First-principles data

formula, space group, case, expt., method, remark, result
molybdenum sulfoselenide, "C2/m, no. 12", "2D sheet, 1L", -, PBE+D3(BJ), -, ionization potential (IP) 5.52 eV
PtPdSTe, "Pmm2, no. 25", "neutral antisite palladium on the platinum sublattice, calculated in a cell of 32 atoms", -, DFT (PBE), doubtful, density of states within about 0.4 eV of the Fermi energy 0.230 states/eV per atom
intermetallic NiPt, -, "slab cut parallel to the (110) plane, film thickness ~12 Å, {100}-oriented with respect to the parent cubic axes, Cu in place of the outermost Pt", -, DFT (PBEsol), -, density of states within about 0.2 eV of the Fermi energy 1.517 states/eV per atom; degree of spin polarisation around EF -62.75 %; highest spin magnetic moment among all atomic sites 0.763 Bohr magnetons
ordered ZnS₀.₇₅Se₀.₁₂₅Te₀.₁₂₅, "Cm, no. 8", -, -, SevenNet-l3i5+D3(BJ) (machine-learned potential), -, volume per atom 21.0 Å3/atom
calcium fluoride hydride, "F4̄3m, no. 216", "(110)-oriented surface, 9.5 Å thick film", -, DFT (PBEsol), -, theoretical Eg^dir 4.255 eV
manganous sulfide, "R3̄m, no. 166", -, "MnS (α, Fm-3m): ordered moment = 5 μB (for Mn, 4.2 K)", r2SCAN0, -, theoretical largest energy gap near the Fermi level 4.069 eV; theoretical E_gap (HOMO-LUMO) 4.069 eV; highest spin magnetic moment among all atomic sites 4.440 Bohr magnetons
CdLi₂SiO₄, "C2/m, no. 12", "neutral vacancy on the lithium sublattice, -2.4% biaxial epitaxial strain on (001) (ordered-phase indexing), 24-atom simulation cell, elemental phases as reference", -, DFT (PBEsol), -, ΔEf 3.97 eV
magnesium mercury telluride (MgHg₂Te₃), "I4̄m2, no. 119", "(100)-oriented surface, 6.9 Å thick film", -, DFT (r2SCAN), -, γ_surf 0.24 J m-2
tantalum zirconium sulfide (TaZrS₄), "P2/m, no. 10", -, -, DFT (r2SCAN), -, density of states within about 0.4 eV of the Fermi energy 0.364 states/eV per atom
intermetallic TiMo, "Cmmm, no. 65", "(100)-oriented surface, 6.3 Å thick film", -, DFT (r2SCAN), -, work function 3.61 eV
YCI, -, "neutral antisite yttrium on the iodine sublattice in a sheet, calculated in a cell of 24 atoms", -, DFT (PBEsol), doubtful, work function 4.47 eV
TaSi₃Ge₄, "P4̄3m, no. 215", "silicon-site aluminum, 16.7% Al-doped", -, DFT (LDA), -, avg. dopant–NN distance (4 neighbors) 2.469 Å; per-atom volume change ΔV/V0 0.758 %
NaCuO, I4/mmm, "Cd substituting for Cu, 1 in 12", -, DFT (PBEsol), "doubtful: the moment doesn't fit the electron count, so bands are partly filled on this k-mesh", theoretical largest energy gap near the Fermi level 0.649 eV; theoretical E_gap (HOMO-LUMO) 0.000 eV
2H-carborundum, "P6₃mc, no. 186", "(101̄0)-oriented surface, H-capped slab of thickness 16.1 Å", -, DFT (PBE), -, CBM depth below vacuum 2.38 eV
Si2GeSn, P3m1, "(11-20) surface, 6.1 Å film, hydrogen-capped", -, DFT (PBEsol), -, ionization potential (IP) 5.04 eV
indium(II) sulfide, "P6₃/mmc, no. 194", "2D sheet, 2-layer stack", "bulk InS (orthorhombic, Pnnm): smallest direct gap = 2.58 eV (single crystal, 10 K, optical absorption)", DFT (LDA), -, theoretical Eg^dir 1.237 eV
ordered YSc₀.₅In₀.₅N₂, "P4mm, no. 99", -, -, DFT (PBEsol), -, unit-cell edge length a 3.353 Å; lattice parameter c 9.385 Å
cristobalite-like germanium(IV) selenide, "I4̄2d, no. 122", "(110)-oriented surface, 14.3 Å thick film", -, PET-OMat-S (machine-learned potential), -, γ_surf 0.39 J m-2
pyrite iridium disulphide, -, "iridium-site antimony, 12.5% Sb-doped", -, optB88-vdW, -, density of states within about 0.4 eV of the Fermi energy 0.634 states/eV per atom
anatase-type ZrO2, I41/amd, "(001) surface, 16.2 Å film", -, PW91, -, ionization potential (IP) 6.00 eV
lithium gallium disulfide, "R3m, no. 160", "sulfur-site bromine (next to 3 Ga and 1 Li), 12.5% Br-doped", undoped LiGaS2 (Pna21): band gap = 4.15 eV, PBE+D4, -, theoretical largest energy gap near the Fermi level 0.483 eV; theoretical E_gap (HOMO-LUMO) 0.000 eV
4H-Ag, P63/mmc, "(10-10) surface, 9.9 Å film", Ag (Fm-3m): mean surface energy = 1.14 J/m² (crystal-vapor), EAM (force field), -, γ_surf 0.66 J m-2
tetragonal lanthanum oxide chloride, "P4/nmm, no. 129", "(101)-oriented surface, 14.2 Å thick film", -, PBE+D3, -, CBM depth below vacuum 2.17 eV
3C-aluminium nitride, -, "aluminum-site germanium, substitution level 1/27", -, DFT (r2SCAN), doubtful, total spin moment ms of the cell 0.332 Bohr magnetons; highest spin magnetic moment among all atomic sites 0.002 Bohr magnetons
BiSbSe₂Te, -, 2D sheet, -, optB86b-vdW, doubtful: it includes the strain energy of another functional's geometry, E_f -0.18 eV per atom
Pd3In, Pm-3m, "(111) surface, 9.1 Å film", -, DFT (r2SCAN), doubtful: it includes the strain energy of another functional's geometry, γ_surf 1.18 J m-2
cadmium zinc oxide (CdZn₅O₆), "P3m1, no. 156", "neutral zinc self-interstitial, calculated in a cell of 36 atoms", -, DFT (PBE), -, maximum change in position of a host atom 1.406 Å
ordered LiZnAs₀.₇₅P₀.₂₅, "P4̄3m, no. 215", -, -, DFT (PBEsol), -, ρ_calc 4.569 g/cm^3; mean nearest-neighbour distance 2.501 Å; unit-cell edge length a 5.829 Å; average nearest-neighbor distance around P (CN = 8) 2.491 Å; average nearest-neighbor distance around As (CN = 8) 2.535 Å
MoTaS₃Se, "P3m1, no. 156", "neutral vacancy on the molybdenum sublattice, 24-atom host supercell, chemical potentials taken from the elemental phases", -, DFT (LDA), doubtful: it includes the strain energy of another functional's geometry, ΔEf 5.90 eV
Ru3Rh, P-6m2, "neutral Ru-on-Rh antisite, 36-atom cell, Ru-rich", -, DFT (LDA), doubtful: it includes the strain energy of another functional's geometry, ΔEf 0.02 eV
scandium tantalum boride (ScTaB₄), "Pmmm, no. 47", "neutral vacancy on the scandium sublattice, (001) biaxial strain ε = -1.5% (a {10-10} plane of the underlying hexagonal structure), 24 atoms per cell", -, DFT (PBE), -, density of states within about 0.4 eV of the Fermi energy 0.167 states/eV per atom
copper, -, "(111)-oriented surface, 22.7 Å thick film", Cu (Fm-3m): mean surface energy = 1.65 J/m² (solid-vapour), DFT (PBEsol), -, γ_surf 1.60 J m-2